DFT results

Calculations on monoclinic MgAu2Zn6 in No. 12 with SevenNet-0 (machine-learned potential) (remark: without LO-TO splitting) yield a highest optical phonon frequency at Γ of 207 cm⁻¹.
Calculations on hexagonal Ni2Mo3O8 in No. 186 (-2% biaxial strain parallel to (0001)) with GGA-PBEsol (remark: doubtful: this method may have relaxed the cell to another structure than the given one) yield an average DOS within approximately ±0.4 eV of the Fermi level of 0.397 states/eV per atom, a degree of spin polarisation around E_F of -45.53 %, a maximum local spin moment of 1.463 μB, a total energy per atom referenced to zero strain of 9.479 meV atom⁻¹ and an average in-plane stress (tensile positive) of -6.953 GPa. Experiment gives unstrained Ni2Mo3O8 (hexagonal, polar honeycomb M2Mo3O8 type, P63mc) an ordered moment of 1.1 μB (single crystal, for Ni, 2 K, single-crystal neutron diffraction).
Calculations on rhombohedral gallium(II) sulfide in No. 166 (ε_biax = +2% in the (10-10) plane, all other strains zero) with vdW-DF yield a calculated band gap of 1.69 eV. Measurements on GaS (3-layer polytype, R-3m) find a band gap of 2.55 eV (film, room-temperature photoluminescence).
With SCAN, we obtain for tetragonal Pd2NiPtGe2 in No. 115 an average DOS within approximately ±0.2 eV of the Fermi level of 0.192 states/eV per atom.
With r²SCAN, we obtain for rhombohedral Fe2Co5 in No. 166 (using the Ru2Co5 cell parameters) an average DOS within approximately ±0.2 eV of the Fermi level of 0.807 states/eV per atom, a degree of spin polarisation around E_F of -67.70 % and a maximum local spin moment of 2.958 μB.
Calculations on Ca3Ag3SbP2 in P-6 with r²SCAN yield a lowest ω_opt(Γ) (< 0 if imaginary) of 60.52 cm⁻¹.
With AM05+SOC, we obtain for PdRu6Sn4 in P3m1 (at 9 GPa) a magnetization M of 0.00 μ_B/atom.
Calculations on Ti3C2Si in P63/mmc (at 1.5 GPa) with r²SCAN yield a V/N of 11.9 Å³/atom. In experiments on Ti3C2Si (P63/mmc) at ambient pressure, the volume is 11.89 Å³/atom (diffraction).
Calculations on GeTiO3 in P4mm (at 16 GPa) with HSE yield a calculated minimum direct band gap of 3.498 eV and a hole effective mass (harmonic mean over directions) of 0.507 m0.
Calculations on tetragonal FeIr6Cu in No. 123 (uniaxial strain ∥ [110]: -1.2%) with LAK yield a calculated band gap of 0.00 eV.
With SevenNet-l3i5 (machine-learned potential), we obtain for LuAl2GaN4 in Cmmm a bulk modulus B of 208 GPa.
With SevenNet-l3i5 (machine-learned potential), we obtain for orthorhombic Ag3CuSn2 in No. 38 (remark: without LO-TO splitting) a highest optical phonon frequency at Γ of 135 cm⁻¹.